AlLiSeBr2 [Cc] / DFT (r2SCAN) / E_form: -1.36 eV per atom
CuFeF6 [P21/c] / r2SCAN+U / highest magnetic moment on any atom: 4.00 μ_B / μ_0M_s: 0.36 T / energy of the lowest non-ferromagnetic order relative to the ferromagnetic state: -215 meV per magnetic atom
ScTl3F6 [P21/c] / PBE0 / calculated electronic band gap: 5.89 eV
BC2N [Pmm2] / r2SCANh / calculated electronic band gap: 2.70 eV; vs experiment: BC2N (phase not stated): band gap 2.0 eV
MnCaLi3N3 [R-3] / DFT (r2SCAN) / maximum spin polarization of the current over all directions: 0.0 % / maximum altermagnetic spin splitting: 0.00 eV / mean altermagnetic spin-splitting energy ⟨ΔE⟩: 0.000 eV
L21 AlVNi2 / DFT (r2SCAN) / elastic shear modulus: 64.5 GPa / E: 175 GPa
SmAg4In [F-43m] / the free ion's multiplets / 300 K effective moment of the f-block ion in the free-ion limit: 1.6 μ_B
K2CdN12 [I-4] / DFT (r2SCAN) / optical dielectric constant calculated with r2SCAN: 2.49
SrLiP [P63/mmc] / DFT-PBE / ρ: 3.12 g/cc / energy relative to the most stable decomposition products: -60 meV/atom / crystal binding energy relative to isolated atoms: 3.24 eV per atom
NaEuGaF6 [P3] / r2SCAN+rVV10 (remark: the magnetic order is undecided) / highest magnetic moment on any atom: 6.77 μ_B / μ_0M_s: 0.75 T / energy of the lowest non-ferromagnetic order relative to the ferromagnetic state: 1 meV per magnetic atom
D022 Al3V, (1 1 2)-oriented surface / DFT (r2SCAN) / γ_surf: 1.71 J m⁻²
Bi2PrO4Cl [P4/mmm] / hybrid DFT (HSE06) (remark: 4f levels left out) / calculated minimum vertical gap between the valence and conduction bands: 2.65 eV
GeS2 [I-42d] / r2SCANh / volume per atom: 24.1 Å3/atom; vs experiment: volume 22.88 Å³/atom (diffraction)
CuSr2O2Cl2 [I4/mmm] / hybrid DFT (HSE06) / E_g^HSE06: 2.75 eV; vs experiment: optical gap 2.0 eV (roughly, at the peak of the charge-transfer exciton, at an unstated temperature, from the optical absorption spectrum)
Fe3LiO4 [P-1] / r2SCAN+U / calculated electronic band gap: 0.53 eV
LiBO2 [P2/c] / r2SCAN+rVV10 / ρ: 2.21 g/cc / energy relative to the most stable decomposition products: 68 meV/atom / crystal binding energy relative to isolated atoms: 5.94 eV per atom; vs experiment: LiBO2 (phase not stated): density 2.18 g/cm³ (298 K, monoclinic)
BeCo2Ge2 [P-3m1] / DFT (r2SCAN) / E_form: -0.07 eV per atom
Ac7K4Cl25 [Pm] / HSEsol / volume per atom: 28.7 Å3/atom
LaBS3 [Pna21] / DFT (r2SCAN) / ρ: 3.84 g/cc / energy relative to the most stable decomposition products: -52 meV/atom / crystal binding energy relative to isolated atoms: 5.35 eV per atom
tetragonal AuCsBr3 perovskite, compare: elements / DFT-PBE / volume per atom (PBE): 37.21 Å3/atom / GGA-PBE formation energy E_form: -0.915 eV per atom
VCrO4 [I41md] / DFT-PBE / magnetic moment per atom: 0.50 μ_B/atom
TaLuBa2O6 [Fm-3m] / r2SCAN, harmonic / minimum optical phonon frequency at q = 0 (r2SCAN, imaginary given as negative): -7 cm⁻¹ / highest Γ-point phonon frequency without LO-TO splitting (r2SCAN): 825 cm⁻¹ / lowest wavenumber of the cell-doubling phonons calculated with r2SCAN (negative if imaginary): 78 cm⁻¹ / max. phonon freq. (r2SCAN): 825 cm⁻¹ / octahedral rotation mode frequency (r2SCAN, negative means imaginary): -7 cm⁻¹
Na2MgF4 [I4/mmm] / r2SCAN+rVV10 / ρ: 2.84 g/cc / energy relative to the most stable decomposition products: 64 meV/atom / crystal binding energy relative to isolated atoms: 4.41 eV per atom
Pd2NiRb3F9 [P4/mmm] / r2SCAN+U / volume per atom: 15.1 Å3/atom